First-principles data

hcp Pd, N_i[0], 36-atom simulation cell, with respect to the elemental phases by PET-OMAD-S (machine-learned potential) => E_form 0.8 eV
rhombohedral ordered Ga0.25Al0.75Sb (space group R3m, no. 160), (11-20) surface, 4.4 Å thick film by PET-OMat-S (machine-learned potential) => surface energy per unit area 0.4 J/m^2
NaLiAl2O4 (space group C2221) by DFT (PBEsol) => relative permittivity ε_r (electronic contribution, averaged over directions) 2.698, polarization-averaged long-wavelength refractive index 1.643
Ge2Sb2Te5 (space group Cm), neutral Sb vacancy (site 2 of 2), 36-atom cell by DFT (PBE) => theoretical E_gap (HOMO-LUMO) 0.000 eV
monoclinic Zn4BeSeTe4 (space group Cm, no. 8), Al_Zn (site 4 of 4), substituted fraction x = 1/12 by DFT (PBEsol) (remark: doubtful) => theoretical largest energy gap near the Fermi level 0.924 eV
cubic ordered Sc0.75In0.25N (space group Pm-3m, no. 221) by DFT (r2SCAN) => unit cell dimension a 4.554 Å
CsCl-type CsI (space group Pm-3m), (110) surface, 9.9 Å film by DFT (PBE) => EA 1.6 eV [expt.: CsI (Pm-3m): electron affinity = 0.1 eV]
rhombohedral ordered Ga0.5Al0.5P0.5As0.5 (space group R3m, no. 160) by B3LYP => theoretical largest energy gap near the Fermi level 2.571 eV, theoretical E_gap (HOMO-LUMO) 2.571 eV
B1 RbBr by DFT (r2SCAN) => theoretical E_g 4.9 eV [expt.: band gap = 7.4 eV (rocksalt)]
orthorhombic Sc2YN3 (space group Cmcm, no. 63), (001) surface, 7.0 Å thick film by B3LYP => valence band maximum below the vacuum level 3.9 eV
Heusler LiPd2Ga (space group Fm-3m) by DFT (LDA) (remark: doubtful: it includes the strain energy of another functional's geometry) => E_form -0.7 eV/atom
rhombohedral Cs2Rb2PCl (space group R-3m, no. 166), Se_Cl, substituted fraction x = 1/4 by PBE+D4 (remark: doubtful) => total magnetic moment per cell 0.000 μB, largest single-site spin moment (m_max) 0.000 μB
matlockite-type SrFCl, Te_Cl, substituted fraction x = 1/8 by mBJ => total magnetic moment per cell 1 μB, largest single-site spin moment (m_max) 0.490 μB
orthorhombic TiNiSi (space group Pnma), (010) surface, 3.6 Å film by DFT (LDA) (remark: doubtful: it includes the strain energy of another functional's geometry) => surface energy per unit area 2.8 J/m^2
SnGeSiN4, slab cut parallel to the (100) plane, slab thickness of about 14 Å, surface indexed in the ordered cell by DFT (r2SCAN) => valence band maximum below the vacuum level 5.0 eV
orthorhombic Ag2Sr (space group Imma, no. 74) by MACE-MPA-0 (machine-learned potential) => volume 27 Å3/atom [expt.: volume = 25.57 Å³/atom (diffraction)]
rhombohedral SiC (space group R-3m, no. 166), (11-20) surface, 4.6 Å thick film by DFT (PBE) => E_vac − E_F 4.4 eV [expt.: SiC (phase not stated): work function = 3.5 eV (effective Richardson value, thermionic emission)]
monoclinic MoO2Br2 (space group Cc, no. 9), two-dimensional crystal, 1L by rev-vdW-DF2 => average nearest-neighbor distance 2.038 Å, thickness between the outermost atoms 4.865 Å, unit cell dimension a 3.908 Å, unit cell dimension b 7.645 Å
rhombohedral CrAgS2 (space group R3m, no. 160), (11-20) surface, 5.2 Å thick film by DFT (PBEsol) => surface energy per unit area 0.8 J/m^2
tetragonal MnCs2H5F (space group I4mm, no. 107) by DFT (PBE) => magnetization M 0.3 Bohr magnetons per atom
Ru (space group Fm-3m), (111) surface, 8.8 Å film by DFT (PBE) => surface energy per unit area 2.4 J/m^2
monoclinic Sn3Au3CuAg (space group Pm, no. 6) by DFT (PBE) => unit cell dimension a 5.529 Å, unit cell dimension b 4.309 Å, lattice constant c 7.385 Å, β angle of the conventional unit cell 90.67 deg
FeB-type ZrSi by DFT (PBEsol) => density of electronic states g(E) within roughly 0.2 eV on either side of the Fermi level 0.266 states/eV per atom
orthorhombic ordered W0.5Mo0.5Te2 (space group Pmn2_1, no. 31), two-dimensional crystal, 1L by PBE+D3(BJ) => E_vac − E_F 4.4 eV
orthorhombic NiPtGe2 (space group Pmc2_1, no. 26), (010) surface, 11.9 Å thick film by DFT (PBE) => E_vac − E_F 4.6 eV
rhombohedral NiCoSi4 (space group R-3m, no. 166), V_Si[0] (10-fold site), 24-atom supercell by vdW-DF-cx => density of electronic states g(E) within roughly 0.4 eV on either side of the Fermi level 0.299 states/eV per atom
Th3Co3SnPb2 (space group Amm2) by DFT (r2SCAN) => crystal density 11.96 g/cm3, average nearest-neighbor distance 2.803 Å, unit cell dimension a 4.046 Å, unit cell dimension b 13.02 Å, lattice constant c 7.412 Å, average distance between Sn and its 12 nearest neighbours 3.080 Å
tetragonal SnCoAg2 (space group P4/nmm, no. 129), (100) surface, 8.2 Å thick film by DFT (PBEsol) => density of electronic states g(E) within roughly 0.2 eV on either side of the Fermi level 0.882 states/eV per atom
TaZrHfS6, V_S[0] (next to 1 Hf and 2 Zr) in a sheet, 27-atom supercell by DFT (PBEsol) (remark: doubtful: differences from other cells or methods may come from unequal k-meshes, smearings or other settings) => E_vac − E_F 5.3 eV
Cd4ZnTe5 (space group Imm2) by bond-order (force field) => K_0 40 GPa
orthorhombic Cr2TiSi6 (space group C222, no. 21), (001) surface, 19.0 Å thick film by DFT (PBE) (remark: doubtful) => E_vac − E_F 4.4 eV
tetragonal FeSrCO2 (space group P4/mmm, no. 123) by DFT (PBE) => unit cell dimension a 4.053 Å, lattice constant c 3.642 Å